First-principles data

| crystal | symmetry | system | method | remark | result | experimental value |
|---|---|---|---|---|---|---|
| TaMo3Se8 | P-6m2 | - | rev-vdW-DF2 | - | D(E) averaged from about 0.4 eV below to about 0.4 eV above E$_{F}$ 0.223 states/eV per atom | - |
| AuCuGe$_{2}$Sr | I$\bar{4}$m2 | $\mathrm{Si_{Ge}}$ center, 1 of 10 replaced | PBEsol | - | D(E) averaged from about 0.4 eV below to about 0.4 eV above E$_{F}$ 0.325 states/eV per atom | - |
| AgAl$_{8}$CuW$_{2}$ | P312 | $\mathrm{Zr_{W}}$ center (next to 9 Al and 3 Cu), 1 of 6 replaced | r²SCAN+SOC | - | substitutional energy -0.56 eV | - |
| MgTa3B8 | P6/mmm | Ag substituting for Mg, 1 in 4 | PET-OMAD-S (machine-learned potential) | - | substitutional energy 2.51 eV | - |
| BaNPd | P4$_{2}$/mmc | - | PBEsol | - | D(E) averaged from about 0.4 eV below to about 0.4 eV above E$_{F}$ 0.410 states/eV per atom | - |
| CdZn3Se4 | Pmm2 | neutral Se vacancy (next to 1 Cd and 3 Zn), 32-atom cell | optB88-vdW | - | calculated largest energy gap near the Fermi level 1.409 eV; calculated HOMO-LUMO energy gap ΔE$_{HL}$ 1.409 eV | CdZn3Se4 (alloy, F-43m): band gap 2.46 eV (film, 15 K, photoluminescence) |
| FeIrLaSi$_{2}$ | I$\bar{4}$m2 | (100)-oriented surface, 12.2 Å thin film | r²SCAN+rVV10 | doubtful | work function φ 3.92 eV | - |
| Ti2NbSi2 | P4/mbm | neutral Nb vacancy, 30-atom cell | r2SCAN | - | mean radial shift ⟨Δr⟩ of the defect's first neighbours (negative if inward) -0.035 Å; greatest distance moved by any host atom 0.044 Å | - |
| FeO$_{6}$RuSr | P312 | - | PBEsol | doubtful; without LO-TO splitting | highest Γ-point phonon frequency 662 cm⁻¹ | - |
| Co$_{7}$Hf$_{4}$Si$_{6}$ | Im$\bar{3}$m | - | vdW-DF-cx | - | D(E) averaged from about 0.4 eV below to about 0.4 eV above E$_{F}$ 0.488 states/eV per atom | - |
| MgLa2N2 | I4/mmm | (101) surface, 10.8 Å film | HISS+SOC | - | work function φ 2.50 eV | - |
| Pt$_{2}$TiZn$_{2}$ | C2/m | (110)-oriented surface, 9.8 Å thin film | mBEEF | doubtful: it includes the strain energy of another functional's geometry | specific surface energy 2.02 J/m2 | - |
| Bi$_{3}$S$_{3}$Se | P2$_{1}$/m | (010)-oriented surface, 9.6 Å thin film | PBEsol | - | specific surface energy 0.31 J/m2 | - |
| Pd5Ni | R32 | (10-10) surface, 8.1 Å film | vdW-DF2 | doubtful: it includes the strain energy of another functional's geometry | specific surface energy 1.19 J/m2 | - |
| Al2V2O7 | C2/c | - | HSE06 | doubtful | calculated largest energy gap near the Fermi level 2.377 eV | - |
| NbRu$_{2}$Ta$_{2}$W | Cmmm | (100)-oriented surface, 6.7 Å thin film | HISS | - | D(E) averaged from about 0.2 eV below to about 0.2 eV above E$_{F}$ 0.549 states/eV per atom | - |
| GeLaPPd | P4/nmm | $\mathrm{V_{La}}^{0}$ center, 32-atom supercell, referenced to the pure elements | r2SCAN | - | energy of formation 5.44 eV | - |
| MgS$_{4}$Ta$_{2}$ | Imm2 | $\mathrm{V_{S}}^{0}$ center (4-fold site), simulation box of 35 atoms | r2SCAN | - | mean radial shift ⟨Δr⟩ of the defect's first neighbours (negative if inward) -0.029 Å; greatest distance moved by any host atom 0.083 Å | - |
| As$_{2}$GaIn$_{2}$Sb | I$\bar{4}$m2 | (100)-oriented surface, 10.7 Å thin film | r2SCAN | - | avg. NN distance r$_{NN}$ 2.585 Å; film thickness measured between the outermost atomic centers 9.582 Å; shortest interatomic contact 2.432 Å | - |
| MnFe3Co2 | Cmmm | (100) surface, 7.9 Å film | HSE06 | doubtful: it includes the strain energy of another functional's geometry | specific surface energy 1.94 J/m2 | - |
| AgAl$_{3}$ | Pmmn | - | r2SCAN | - | atomic volume 16.1 Å^3/atom | - |
| TiCo3 | - | (0001) film, about 8 Å thick | PBEsol+DMFT | - | max. long-lived d moment (PM state) 0.574 μ_B; max. instantaneous d moment 1.627 μ_B; quasiparticle mass enhancement 1.788 | - |
| Ga2BP2As | I-4m2 | - | r2SCAN | - | atomic volume 17.9 Å^3/atom | - |
| GaMnNiRu | F$\bar{4}$3m | (110)-oriented surface, 4.1 Å thin film | HSE06 | doubtful | work function φ 4.16 eV | - |